PBE run on PbSnO₂ (space group R3m, no. 160), -3% equibiaxial strain in (0001) finished: volume = 18 Å³ per atom
PBEsol run on Ba2HfVS6 (space group P-3m1) finished: volume = 23 Å³ per atom
PBEsol run on Al₃NAs₂ (space group I4̄m2, no. 119) finished: volume = 18 Å³ per atom
MACE-MPA-0 (machine-learned potential) run on BaCaTi2O6 (space group P4mm) finished: volume = 13 Å³ per atom
PBE run on ordered Ga₀.₂₅Al₀.₇₅ (space group C2/m, no. 12), -1.5% equibiaxial strain in (001) finished: volume = 17 Å³ per atom
PBEsol run on Cu2InGaSe4 (space group I-4) finished: volume = 23 Å³ per atom
rev-vdW-DF2 run on Ga₃AlB₂N₆ (space group Cm, no. 8) finished: volume = 10 Å³ per atom
PBEsol run on AgInGa₂C₂ (space group P3̄m1, no. 164), at p = 3 GPa finished: volume = 15 Å³ per atom
PBEsol run on Na2ZnSe2 (space group Ibam) finished: volume = 23 Å³ per atom
PBEsol run on Sb10Te3 (space group R-3m) finished: volume = 30 Å³ per atom [lab value: volume 30.84 Å³/atom (293 K, diffraction)]
SevenNet-l3i5 (machine-learned potential) run on BiFeO3 (space group R3c), +2% biaxial strain in the (10-10) plane finished: volume = 13 Å³ per atom [lab value: unstrained BiFeO3 (R3c): volume 12.46 Å³/atom (298 K, diffraction)]
PBEsol run on Ru₂IrNiSi₈ (space group P2/m, no. 10), -1% equibiaxial strain in (001) finished: volume = 14 Å³ per atom
PET-OMat-S (machine-learned potential) run on FeCo₂NiB₄ (space group Pm, no. 6), at p = 16 GPa finished: volume = 7 Å³ per atom
PBE run on Cu₂ScAlO₄ (space group P3̄m1, no. 164) finished: volume = 12 Å³ per atom
MACE-MPA-0 (machine-learned potential) run on BiMn₂VO₇ (space group Cm, no. 8), -1% equibiaxial strain in (001) finished: volume = 13 Å³ per atom
MACE-MPA-0 (machine-learned potential) run on AuBiTe₂ (space group P3m1, no. 156) finished: volume = 38 Å³ per atom
PBEsol run on LaY (space group R3m, no. 160), at p = 4 GPa finished: volume = 30 Å³ per atom
PBEsol run on ScBi₂GaO₆ (space group R3̄, no. 148) finished: volume = 13 Å³ per atom
EAM (force field) run on FePtNi6 (space group P4/mmm), +0.5% biaxial strain in the (110) plane finished: volume = 11 Å³ per atom
rev-vdW-DF2 run on ordered WS₀.₂₅Te₁.₇₅ (space group P3m1, no. 156) finished: volume = 24 Å³ per atom
MACE-MPA-0 (machine-learned potential) run on NbTi₃O₈ (space group C2/m, no. 12) finished: volume = 11 Å³ per atom
PBE run on NaCl-type AlSb finished: volume = 24 Å³ per atom [lab value: AlSb (F-43m): volume 28.86 Å³/atom (diffraction)]
MACE-MPA-0 (machine-learned potential) run on SrPbTiSnO₆ (space group Pmm2, no. 25) finished: volume = 13 Å³ per atom
r2SCAN+D3(BJ)-ATM run on ScBN₂ (space group R3̄m, no. 166) finished: volume = 8 Å³ per atom
PBEsol run on ordered W₀.₅Mo₀.₅N (space group P3̄m1, no. 164), +1.6% equibiaxial strain in (0001) finished: volume = 10 Å³ per atom
PBE+D3(BJ) run on Li2InSb (space group P4/mmm), +0.8% biaxial strain in the (001) plane (remark: doubtful: the k-mesh, or the interpolation on it, may be too coarse) finished: volume = 20 Å³ per atom
PET-OMAD-S (machine-learned potential) run on cubic Laves phase ScNi₂ finished: volume = 13 Å³ per atom [lab value: volume 13.84 Å³/atom (diffraction)]
PBEsol run on chalcopyrite CdGeP2 (space group I-42d), +1.5% uniaxial strain along [100] finished: volume = 22 Å³ per atom [lab value: unstrained CdGeP2 (I-42d): volume 22.15 Å³/atom (diffraction)]
optB88-vdW run on W2Ti2SeSTe6 (space group Pm), +1.5% biaxial strain in the (001) plane finished: volume = 27 Å³ per atom
rev-vdW-DF2 run on MoReS₂Se₂ (space group P6̄m2, no. 187) finished: volume = 19 Å³ per atom
LDA run on ZrO₂ (space group C2/m, no. 12) finished: volume = 14 Å³ per atom [lab value: ZrO2 (P21/c): volume 11.73 Å³/atom (298 K, diffraction)]
r2SCAN run on Li₂PbO₂ (space group P2₁2₁2₁, no. 19) finished: volume = 13 Å³ per atom